{"compound": "Ni", "space_group": "Fm-3m", "method": "WC", "N(E) within ~0.2 eV of EF [states/eV per atom]": 1.702, "average Fermi velocity [10⁵ m/s]": 2.796, "electron spin polarization in an energy window around EF [%]": -79.09, "maximum spin magnetic moment on a single atom [μ_B]": 0.666, "lab value": "ordered moment 0.62 μB (for Ni, neutron scattering)"}
{"compound": "VRh3", "space_group": "Pm-3m", "method": "r2SCAN", "N(E) within ~0.2 eV of EF [states/eV per atom]": 0.554, "average Fermi velocity [10⁵ m/s]": 5.125, "Hill-averaged shear modulus GH [GPa]": 171.5, "Young's modulus (Voigt–Reuss–Hill average) [GPa]": 427.2, "elastic constant C11 [GPa]": 444.9, "elastic constant C12 [GPa]": 197.1}
{"compound": "B2 ScAl", "space_group": "Pm-3m", "method": "RPBE", "N(E) within ~0.2 eV of EF [states/eV per atom]": 0.428, "average Fermi velocity [10⁵ m/s]": 4.603, "Hill-averaged shear modulus GH [GPa]": 39.87, "Young's modulus (Voigt–Reuss–Hill average) [GPa]": 101.3, "elastic constant C11 [GPa]": 89.00, "elastic constant C12 [GPa]": 65.67}
{"compound": "HfRh3", "space_group": "Pm-3m", "system": "at 4 GPa", "method": "RPBE", "N(E) within ~0.2 eV of EF [states/eV per atom]": 0.919, "average Fermi velocity [10⁵ m/s]": 4.161}
{"compound": "AlSbP₂Cl₂", "space_group": "P2/m", "method": "LDA", "N(E) within ~0.2 eV of EF [states/eV per atom]": 0.244}
{"compound": "AuAgZn₂", "space_group": "Fm-3m", "method": "PBE", "N(E) within ~0.2 eV of EF [states/eV per atom]": 0.245, "average Fermi velocity [10⁵ m/s]": 14.11}
{"compound": "CoRhAl₄", "space_group": "R-3m", "method": "SCAN", "N(E) within ~0.2 eV of EF [states/eV per atom]": 0.473}
{"compound": "GeCSi₆", "space_group": "Pm", "system": "-4.5% biaxial strain in the (001) plane", "method": "r2SCAN", "N(E) within ~0.2 eV of EF [states/eV per atom]": 0.149}
{"compound": "Co₃Ag", "space_group": "Pmmm", "system": "on the lattice of Co3Pd", "method": "PW91", "N(E) within ~0.2 eV of EF [states/eV per atom]": 1.029, "average Fermi velocity [10⁵ m/s]": 2.957, "electron spin polarization in an energy window around EF [%]": -72.39, "maximum spin magnetic moment on a single atom [μ_B]": 1.679}
{"compound": "TaNbMo2P4", "space_group": "Amm2", "system": "-1.5% biaxial strain in the (001) plane", "method": "PBE", "N(E) within ~0.2 eV of EF [states/eV per atom]": 0.463, "ΔE vs. the undeformed cell [meV atom⁻¹]": 9.159, "⟨σ∥⟩ (tension positive) [GPa]": -6.308}
{"compound": "Ge3Sn", "space_group": "P-4m2", "method": "PBE", "remark": "doubtful", "N(E) within ~0.2 eV of EF [states/eV per atom]": 0.065}
{"compound": "B2 TiPt", "space_group": "Pm-3m", "system": "at 6 GPa", "method": "PBEsol", "N(E) within ~0.2 eV of EF [states/eV per atom]": 1.359, "average Fermi velocity [10⁵ m/s]": 4.085}